Calculated properties

We ran r²SCAN on bixbyite In2O3 (Ia-3) and found that its lowest zone-center optical phonon frequency (negative if imaginary) is 98.10 cm⁻¹, its mean clamped-ion dielectric constant is 4.317, its static refractive index n(0) averaged over directions is 2.078 and its optical birefringence (extraordinary minus ordinary) is 0.000. Experiment gives it an electronic permittivity of 4.08 (single crystal) and a refractive index of 1.95 (at 1250 nm).
We ran r2SCAN+rVV10 on Cr2Ni (No. 69) (using the Nb2Ni cell parameters) and found that its electronic DOS in a window of about ±0.2 eV centered on the Fermi energy is 1.415 states/eV per atom and its average v_F is 2.095 10⁵ m/s.
When niobium diarsenide (NbAs2) (No. 12) (biaxial ε_∥ = +1.5%, (001) plane) is calculated with PBEsol (remark: without LO-TO splitting), the highest optical phonon frequency at Γ is 286 cm⁻¹. When unstrained NbAs2 (monoclinic, C2/m) is measured, the highest zone-centre phonon is 300 cm⁻¹ (single crystal, 10 K, polarized Raman scattering).
When Pd3TeSe5 (No. 156) is calculated with rVV10, the mean atomic volume is 21.8 Å³ per atom.
When Ba3Lu4O9 (No. 146) is calculated with PBEsol, the mean atomic volume is 15.9 Å³ per atom. When it is measured, the volume is 16.24 Å³/atom (diffraction).
We ran MACE-MPA-0 (machine-learned potential) on RhPtAl2 (Pmmm) and found that its G_VRH is 63.53 GPa, its aggregate Young's modulus Y (VRH) is 172.2 GPa, its VRH Poisson's ratio is 0.355, its longitudinal wave velocity of the polycrystalline aggregate is 5.227 km/s, its transverse wave speed c_T in a polycrystalline solid is 2.479 km/s and its θ_D from elastic constants is 343.4 K.
We ran PBEsol on AlInN2 (P-4m2) (+3% uniaxial strain along [100], other dimensions held) and found that its E_strained − E_unstrained is 10.18 meV/atom and its uniaxial stress (tension positive) is 8.499 GPa.
We ran r²SCAN on HfCoZn (No. 63) (ε_[100] = +1.5%, uniaxial) (remark: without LO-TO splitting) and found that its highest optical phonon frequency at Γ is 263 cm⁻¹.
We ran vdW-DF3-opt1 on NbRh2Al (No. 225) and found that its formation enthalpy is -0.63 eV per atom.
When YAl3Hf2N4 (No. 8) is calculated with HSE06+D3(BJ), the calculated bandgap is 0.00 eV.
We ran HSE06 on SrNbO3 (No. 167) (remark: doubtful: it includes the strain energy of another functional's geometry) and found that its formation enthalpy is -2.88 eV per atom.
When calcium fluorotitanate (CaTiF6) (No. 225) is calculated with PBEsol, the static dielectric constant ε_0 is 6.5.